Calculated properties

Calculations on B2NP in R3m with HSE06 hybrid DFT yield a cell volume per atom of 9 Å^3/atom.

With DFT (PBEsol), we obtain for Pb$_4$SnS$_4$Se in No. 160 a cell volume per atom of 26 Å^3/atom.

With r2SCAN meta-GGA, we obtain for HfV$_3$P$_2$ in No. 107 (ε$_{biax}$ = +1.5% in the (110) plane) a cell volume per atom of 14 Å^3/atom.

Calculations on NaLi$_2$Sb in No. 160 with DFT (PBEsol) yield a cell volume per atom of 24 Å^3/atom.

As measured, FeB (Pnma) has a volume of 8.23 Å³/atom (300 K, diffraction). Calculations on FeB in P-6m2 with CHGNet 0.3.0 (machine-learned potential) yield a cell volume per atom of 8 Å^3/atom.

With HSE06 hybrid DFT, we obtain for LaTa$_2$Ru$_3$ in No. 123 a cell volume per atom of 18 Å^3/atom.

Calculations on ScAl$_2$BN$_4$ in No. 6 with DFT-LDA yield a cell volume per atom of 10 Å^3/atom.

With DFT-LDA, we obtain for Co$_2$Zn$_2$Ge in No. 164 a cell volume per atom of 13 Å^3/atom.

Measurements on unstrained AgGaO2 (Pna21) find a volume of 13.59 Å³/atom (293 K, diffraction). With PET-OMAD-S+D3(BJ) (machine-learned potential), we obtain for α-AgGaO$_2$ (uniaxially strained by +3% along [1$\bar{1}$00]) a cell volume per atom of 12 Å^3/atom.

Calculations on In$_2$Al$_5$As$_5$Sb$_2$ in No. 160 with r2SCAN meta-GGA yield a cell volume per atom of 26 Å^3/atom.

Calculations on zinc-blende AlP with PET-OMat-S (machine-learned potential) yield a cell volume per atom of 21 Å^3/atom.

With PET-MAD-S 1.6 (machine-learned potential), we obtain for In$_5$Al$_3$P$_8$ in No. 160 a cell volume per atom of 24 Å^3/atom.

With DFT-LDA, we obtain for Sn$_4$SSe$_2$Te in No. 99 a cell volume per atom of 27 Å^3/atom.

With HSE06 hybrid DFT, we obtain for YLu$_3$O$_8$ in No. 8 a cell volume per atom of 12 Å^3/atom.

With r2SCAN meta-GGA, we obtain for MgTiN$_2$ in No. 59 a cell volume per atom of 12 Å^3/atom.

Calculations on Y$_2$AuPd in No. 225 with r2SCAN meta-GGA yield a cell volume per atom of 22 Å^3/atom.